ordered Ge$_{0.5}$Si$_{0.5}$O$_{2}$(0 1 0) slab (P2$_{1}$2$_{1}$2), slab thickness = 4.7 Å; DFT-PBEsol; electron affinity χ 4.3 eV
rock-salt RbCl (Fm-3m), (001) surface, 6.5 Å film; vdW-DF-cx; electron affinity χ 0.4 eV [observed: RbCl (Fm-3m): electron affinity = 0.5 eV (film, photoelectric yield with synchrotron radiation)]
BiSbSeTe2 (R3m), sheet, 3 layers; HSE06@PBE (remark: doubtful); electron affinity χ 4.5 eV
In3P2Sb (P3m1), (11-20) surface, 8.6 Å film; DFT (LDA); electron affinity χ 4.0 eV
SnCSi$_{6}$(11-20) slab (R3m), slab thickness = 3.7 Å; r2SCAN+rVV10; electron affinity χ 4.6 eV
Rh2O3(II)-type diindium trioxide(0 1 0) slab, slab thickness = 8.3 Å; DFT-PBEsol; electron affinity χ 6.0 eV [observed: In2O3 (Ia-3): electron affinity = 4.5 eV]
Ta2O5, (010) film, about 13 Å thick; DFT-PBE; electron affinity χ 4.5 eV
NaLaTe2 (R-3m), (10-10) surface, 7.9 Å film; DFT-r2SCAN; electron affinity χ 3.6 eV
ordered GaP$_{0.8}$As$_{0.2}$(1 0 0) slab (Imm2), slab thickness = 3.9 Å; DFT (LDA); electron affinity χ 3.9 eV
ordered SnS$_{0.5}$Se$_{1.5}$, nanosheet; DFT-r2SCAN (remark: doubtful); electron affinity χ 5.3 eV
sodium tetrahydridoborate(0 0 1) slab (P4$_{2}$/nmc), slab thickness = 5.8 Å; PBEsol+D3(BJ); electron affinity χ 0.8 eV
α-cristobalite germanium(IV) oxide(0 0 1) slab (P4$_{1}$2$_{1}$2), slab thickness = 9.0 Å; HSE06@PBE; electron affinity χ 5.6 eV
ordered Zr$_{0.5}$Ti$_{0.5}$O$_{2}$(1 0 0) slab (Pmn2$_{1}$), slab thickness = 7.8 Å; optB88-vdW; electron affinity χ 3.7 eV
Ga$_{3}$PAsSb(11-20) slab (P3m1), slab thickness = 6.1 Å; DFT-PBE; electron affinity χ 4.7 eV
cubic Ag2O (Pn-3m), (111) surface, 5.4 Å film; HSE06+D3(BJ); electron affinity χ 4.2 eV
zinc tin antimonide, (110)-oriented film, thickness of about 9 Å, with substitution of the outermost Sb by P; DFT-PBEsol; electron affinity χ 4.6 eV
HgCd$_{4}$SSe$_{4}$(11-20) slab (R3m), slab thickness = 6.4 Å; DFT-PBEsol; electron affinity χ 4.3 eV
ScNaCs$_{2}$F$_{6}$(1 1 0) slab (Fm-3m), slab thickness = 9.1 Å; DFT-PBE; electron affinity χ 1.1 eV
boron nitride (Fmm2), nanosheet, N = 3 layers; DFT (LDA); electron affinity χ 2.3 eV [observed: BN (cubic, F-43m): electron affinity = -0.3 eV]
AlBN2 (P3m1), (11-20) surface, 8.6 Å film; DFT (LDA); electron affinity χ 2.8 eV
BiSb3TeSe5, sheet; PBEsol+D3(BJ); electron affinity χ 5.1 eV
SnSO4 (Pnma), sheet, 2 layers; DFT (LDA); electron affinity χ 4.5 eV
SnGeBi$_{4}$Te$_{8}$ (Cm), nanosheet, 1L; PBE0@PBE (remark: doubtful); electron affinity χ 4.5 eV
3R-molybdenum(IV) telluride, nanosheet, N = 4 layers; DFT (LDA) (remark: doubtful); electron affinity χ 4.2 eV [observed: MoTe2 (P63/mmc): electron affinity = 4.14 eV (film, 5.6 nm, UPS valence edge combined with the Tauc gap)]
β-Ga2O3 (C2/m), (100) surface, 6.0 Å film; PBE+D3; electron affinity χ 4.8 eV [observed: electron affinity = 4 eV (single crystal, (100) face, photoemission spectroscopy)]
Mo$_{3}$Se$_{2}$S$_{4}$, nanosheet; vdW-DF2; electron affinity χ 4.4 eV
molybdic anhydride-II (P2$_{1}$/m), nanosheet, 1L; rev-vdW-DF2; electron affinity χ 7.0 eV [observed: MoO3 (Pnma): electron affinity = 6.4 eV]
BiSbTe$_{3}$, nanosheet; DFT (LDA); electron affinity χ 4.5 eV
TlSbSn$_{2}$O$_{6}$(0 1 0) slab (Amm2), slab thickness = 5.8 Å; DFT-PBEsol; electron affinity χ 3.0 eV
ordered RbCl$_{0.5}$Br$_{0.5}$(1 1 0) slab (P4/mmm), slab thickness = 14.5 Å; DFT-PBE; electron affinity χ 1.5 eV
Sb2SeTe2 (R-3m), sheet, 3 layers; PBE+D3(BJ) (remark: doubtful); electron affinity χ 4.2 eV
w-aluminium nitride(10-10) slab, slab thickness = 13.6 Å; PBE+rVV10L; electron affinity χ 3.1 eV [observed: AlN (wurtzite, P63mc): electron affinity = 1.9 eV (298 K)]